{"compound": "Fe65Si63", "space_group": "Pm-3m, No. 221", "method": "r2SCAN", "ΔH_f [eV per atom]": -0.3}
{"compound": "PrCrTeO6", "space_group": "P-31c, No. 163", "method": "r²SCAN+rVV10", "compression modulus [GPa]": 156}
{"compound": "NbAu2", "space_group": "P6/mmm", "system": "(11-20) surface, slab: large", "method": "BEEF-vdW, on RPBE's structures", "CO adsorption energy (BEEF-vdW) [eV]": -1.96}
{"compound": "Rb2ZrTe3O12", "space_group": "R-3m", "method": "r2SCAN", "compression modulus [GPa]": 117}
{"compound": "CsHgTe", "space_group": "Immm", "method": "r2SCAN", "ΔH_f [eV per atom]": -0.8}
{"compound": "AgMgGaTe3", "space_group": "I-42d, No. 122", "method": "r2SCAN", "density ρ [g/cm^3]": 5.11, "energy relative to competing phases [meV per atom]": 14, "cohesive energy of the solid [eV per atom]": 2.93}
{"compound": "Ba2AuScO4", "space_group": "P4/mmm", "method": "r2SCAN", "density ρ [g/cm^3]": 6.79, "energy relative to competing phases [meV per atom]": -41, "cohesive energy of the solid [eV per atom]": 5.61}
{"compound": "ZrNiZn4", "space_group": "Pmma, No. 51", "method": "r2SCAN", "density ρ [g/cm^3]": 7.68, "energy relative to competing phases [meV per atom]": 25, "cohesive energy of the solid [eV per atom]": 2.99, "DOS at the Fermi level [per eV per atom]": 0.47}
{"compound": "cubic spinel CdV2O4", "method": "r2SCAN", "maximum local magnetic moment [Bohr magnetons]": 1.49, "magnetisation μ_0M [T]": 0.00, "experiment": "CdV2O4 (I41/amd): ordered moment = 1.19 μB (powder, for V)"}
{"compound": "SnTe2", "space_group": "P-3m1, No. 164", "method": "rev-vdW-DF2", "net magnetization [Bohr magnetons per atom]": 0.0}
{"compound": "D022 NbGa3", "method": "r2SCAN", "ΔH_f [eV per atom]": -0.3}
{"compound": "Ni5Al6", "space_group": "P-3m1", "system": "(01-13) surface, no spin", "method": "r2SCAN", "surface energy [J/m^2]": 1.8}
{"compound": "Ca2(Se2O5)(SeO3)", "space_group": "P-1, No. 2", "method": "r²SCAN+rVV10", "ΔH_f [eV per atom]": -1.8}
{"compound": "Ti(CO3)2", "space_group": "P21/c", "method": "r²SCAN, averaged at 300 K", "avg. m_h* [m0]": 2.45}
{"compound": "MnNb3Se6", "space_group": "P6322", "method": "r²SCAN+rVV10", "ΔH_f [eV per atom]": -1.1}
{"compound": "PdAl31O48", "space_group": "R3", "method": "r2SCAN", "ΔH_f [eV per atom]": -3.2}
{"compound": "tetragonal PbTiO3", "space_group": "P4mm, No. 99", "method": "r²SCAN+rVV10", "shear modulus G [GPa]": 53, "Young's modulus [GPa]": 132, "experiment": "Young's modulus = 81 GPa (298 K)"}
{"compound": "Ti6Al2C", "space_group": "P-3m1, No. 164", "method": "r2SCAN", "remark": "the magnetic order is undecided", "net magnetization [Bohr magnetons per atom]": 0.0}
{"compound": "Mg8Ga16Si8As31P", "space_group": "Cm", "method": "r²SCANh", "average volume per atom [Å3/atom]": 23}
{"compound": "Ga3SbTe3", "space_group": "Cm, No. 8", "method": "r²SCAN+rVV10", "shear modulus G [GPa]": 23, "Young's modulus [GPa]": 56}
{"compound": "Sr2Sc2O5", "space_group": "C2/m", "system": "(100) surface", "method": "r2SCAN", "surface energy [J/m^2]": 0.8}
{"compound": "Sc5Sb3S", "space_group": "P63/mcm", "method": "r²SCAN+rVV10", "ΔH_f [eV per atom]": -1.3}
{"compound": "Sr4Te3", "space_group": "R-3m, No. 166", "system": "(01-18) surface plane", "method": "vdW-DF3-opt2", "vacuum work function [eV]": 2.8}
{"compound": "Zn8CrTi7N16", "space_group": "P1, No. 1", "method": "r²SCANh", "average volume per atom [Å3/atom]": 12}